Computed values

Al3 Ga5 Se5 Te3 [P3m1], Ga-site Fe (site 4 of 5), site fraction 1/15 by r²SCAN+D3(BJ) → lattice constant a 3.884 Å, lattice constant c 32.85 Å, mean distance from the doped site to its 4 nearest neighbours 2.456 Å, change in volume per atom -0.362 %
CoSi$_{4}$ (cobalt silicide) [P3$_{1}$21], Si-site Sn (site 2 of 3), site fraction 1/24 by DFT (r2SCAN) → density of states within about 0.4 eV of the Fermi level 0.210 states/eV per atom
intermetallic La$_{2}$Zn$_{3}$Ga$_{2}$ [C2/m] by SevenNet-0 (machine-learned potential) → formation energy -0.49 eV per atom
intermetallic La$_{3}$Cu$_{2}$Sn$_{2}$ [Immm], (1 0 0) surface plane, thickness t = 8.8 Å by hybrid DFT (HSE06) → theoretical band gap 0.00 eV
intermetallic BaZnIn$_{3}$ [I4mm], neutral In-on-Ba antisite, 25-atom supercell, elemental reference states by hybrid DFT (HSE06) (remark: doubtful: it includes the strain energy of another functional's geometry) → formation energy 2.78 eV
C2 N2 Nb1 Ta3 [P$\bar{6}$m2], (11$\bar{2}$0) surface plane, thickness t = 7.4 Å by HSE03 (remark: doubtful: it includes the strain energy of another functional's geometry) → surface energy 2.92 J/m²
Nb$_{5}$Ge (niobium germanide) [Cmmm], (0 1 0) surface plane, thickness t = 13.5 Å by hybrid DFT (HSE06) → theoretical band gap 0.00 eV
SrBiO$_{3}$ (strontium bismuth oxide) [R$\bar{3}$], (11$\bar{2}$0) surface plane, thickness t = 9.1 Å by DFT (r2SCAN) → theoretical band gap 1.12 eV
P4 Ru1 Si4 [P1], Si-site Al (site 2 of 4), site fraction 1/16 by DFT (r2SCAN) → lattice constant a 4.942 Å, lattice constant b 5.686 Å, lattice constant c 6.196 Å, mean distance from the doped site to its 4 nearest neighbours 2.393 Å, change in volume per atom 0.583 %
Mg4GaSn5 [P4/mmm], (110) surface, 7.1 Å film by r²SCAN+D3(BJ)-ATM → theoretical band gap 0.00 eV
BeCdSe2 [Pna21] by HSE12s → theoretical smallest direct gap 2.910 eV
β-cristobalite silicon(IV) oxide [I$\bar{4}$2d], neutral O vacancy, oxygen-rich, 24 atoms/cell by DFT (PBEsol) (remark: doubtful) → formation energy 5.01 eV
yttrium monosilicide [Cmcm] by MACE-MPA-0 (machine-learned potential) → formation energy -0.83 eV per atom
CdHgSe2 [I-42d], Bi substituting for Se, 1 in 16 by DFT (LDA) → substitution energy 1.73 eV
ZrSSe [P3m1], As substituting for Se (site 4 of 4), 25% As by DFT (LDA) (remark: doubtful) → net spin moment of the cell 0.087 μB, largest spin moment on one atom 0.025 μB
intermetallic Sc$_{3}$Cu$_{4}$Sn$_{2}$ [P31m], Cu-site Fe (9-fold site), site fraction 1/12 by r²SCAN+rVV10 → substitution energy 1.14 eV
F4 K1 Mo1 Na1 O2 [P4/nmm], (1 0 0) surface plane, thickness t = 9.0 Å by BLYP → electron affinity 4.81 eV
Fe4CoAl [P4/mmm] by DFT (PBEsol) → elastic constant C13 156.2 GPa, elastic constant C33 310.9 GPa, elastic constant C44 141.5 GPa, largest spin moment on one atom 2.409 μB, Poisson's ratio (Hill average) 0.264, longitudinal speed of sound in a polycrystal 6.677 km/s
Cd1 Hg1 Se1 Te1 [P3m1] by HISS → theoretical gap between filled and empty levels 0.177 eV
MgCu5O8 [I-4m2], Au substituting for Cu (4-fold site), 1 in 10 by DFT (PBEsol) (remark: not the ground state) → lattice constant a 5.868 Å, lattice constant c 8.423 Å, mean distance from the doped site to its 4 nearest neighbours 2.099 Å, change in volume per atom 3.022 %
Fe$_{4}$CoSi (iron cobalt silicide) [P4/mmm], (1 0 1) surface plane, thickness t = 10.6 Å by HISS → theoretical band gap 0.00 eV
intermetallic WRh$_{2}$Cu, slab cut parallel to the (100) plane, ~8 Å thick ({110} of the parent tetragonal lattice) by DFT (LDA) → density of states within about 0.2 eV of the Fermi level 1.038 states/eV per atom
Be1 Cd3 S2 Te2 [R3m], (11$\bar{2}$0) surface plane, thickness t = 10.5 Å by hybrid DFT (HSE06) → surface energy 0.23 J/m²
C2 P2 Ti3 V1 [P3m1], neutral P-on-C antisite (next to 3 Ti and 3 V), simulation box of 32 atoms by r²SCAN+D3(BJ) → density of states within about 0.4 eV of the Fermi level 0.380 states/eV per atom
Ag3AsS4 [Pmn21], (100) surface, 11.6 Å film by PET-OMat-S (machine-learned potential) → surface energy 0.21 J/m²
ordered Mg$_{0.625}$Zn$_{0.375}$O [P2/m], neutral Mg vacancy (site 2 of 3), 32-atom supercell, elemental reference states by MACE-MPA-0 (machine-learned potential) → formation energy 6.48 eV
RhPdCuIn [F-43m], Ag substituting for Rh, 1 in 8 by N12 (remark: doubtful) → substitution energy 0.68 eV
Cs2SeO4 [Fmmm] by DFT (r2SCAN) → volume 17.4 Å³ per atom [experimental value: Cs2SeO4 (Pnma): volume = 21.58 Å³/atom (diffraction)]
ordered FeGa$_{0.2}$Al$_{0.8}$ [P4/mmm] by DFT (r2SCAN) (remark: doubtful: it relaxed to a cell whose proportions differ from the given one's by over 8%) → formation energy -0.11 eV per atom
intermetallic RhNiCu$_{4}$ [P4/mmm] by MACE-MPA-0 (machine-learned potential) → bulk modulus 150 GPa
Pb$_{2}$CdS$_{3}$ (lead cadmium sulfide) [Immm], (0 0 1) surface plane, thickness t = 18.2 Å by DFT (PBEsol) → ionization potential 4.29 eV
stannous telluride [Pnma], 2D form, 1L by hybrid DFT (HSE06) → electron affinity 3.20 eV [experimental value: SnTe (cubic, Fm-3m): electron affinity = 4.5 eV (298 K)]